Computed values

With EAM (force field), we obtain for Fe4CoPtNi4 in Pm (+4.5% biaxial strain in the (001) plane) a volume of 12.1 Å3/atom. With r²SCAN, we obtain for CoAl in P213 a volume of 11.9 Å3/atom. Calculations on Hf4TaC5 in I4/mmm with LDA yield a volume of 11.7 Å3/atom. With EAM (force field), we obtain for TaWMoAl in F-43m a volume of 16.9 Å3/atom. Calculations on Al4AsSb3 in Cmmm with r²SCAN yield a volume of 20.9 Å3/atom. With GGA-PBEsol, we obtain for Li5PS4Cl2 in Amm2 (+1% biaxial strain in the (001) plane) a volume of 18.3 Å3/atom. Calculations on CsKAgSbCl6 in P4/nmm with PET-MAD-S 1.6 (machine-learned potential) yield a volume of 30.1 Å3/atom. With MACE-MPA-0 (machine-learned potential), we obtain for Cd5ZnP2BiAs in Amm2 (-1.5% biaxial strain in the (001) plane) a volume of 26.6 Å3/atom. With PET-OMAD-S (machine-learned potential), we obtain for Ga3PAs2 in P3m1 a volume of 21.8 Å3/atom. With PET-OMAD-S (machine-learned potential), we obtain for AuAgGa2 in Fm-3m (at 6 GPa) a volume of 15.9 Å3/atom. With optB88-vdW, we obtain for WMo2S6 in Cm (-0.75% uniaxial strain along [010]) a volume of 18.4 Å3/atom. With LDA, we obtain for MnBiO4 in Cmcm a volume of 11.2 Å3/atom. With r²SCAN, we obtain for SrCr2As2 in I4/mmm (+3.6% uniaxial strain along [001]) (remark: doubtful: it relaxed to a cell whose proportions differ from the given one's by over 8%) a volume of 21.0 Å3/atom. Calculations on o-HfO2 in Pca21 (+2.4% biaxial strain in the (001) plane) with GGA-PBEsol yield a volume of 11.3 Å3/atom. In experiments on unstrained HfO2 (P21/c), the volume is 11.53 Å³/atom (diffraction). With GGA-PBEsol, we obtain for MgCd2S3 in Imm2 a volume of 24.0 Å3/atom. With PBE+D3(BJ), we obtain for BiSbTe4 in P-6m2 a volume of 30.9 Å3/atom. With SevenNet-l3i5+D3(BJ) (machine-learned potential), we obtain for tetradymite-type Sb2SeTe2 (+2% biaxial strain in the (0001) plane) a volume of 29.9 Å3/atom. As measured, unstrained Sb2SeTe2 (R-3m) has a volume of 30.32 Å³/atom (302 K, diffraction). With GGA-PBEsol, we obtain for C14 YOs2 in P63/mmc a volume of 17.5 Å3/atom. Calculations on δ-WN in P-6m2 with AM05 yield a volume of 10.1 Å3/atom. In the lab, it shows a volume of 10.23 Å³/atom (diffraction). Calculations on Fe6PtPd5 in P4/mmm (-1.6% uniaxial strain along [100]) with GGA-PBE yield a volume of 13.7 Å3/atom. With PET-OMAD-S (machine-learned potential), we obtain for MoSi4C5 in P3m1 a volume of 10.8 Å3/atom. Calculations on RuCoNi2Si8 in Cmmm (+1.5% biaxial strain in the (001) plane) with r²SCAN yield a volume of 13.5 Å3/atom. With PBE+D3(BJ), we obtain for MoSeTe in P63mc a volume of 21.8 Å3/atom. Calculations on CuAl3 in P-3m1 with EAM (force field) yield a volume of 15.7 Å3/atom.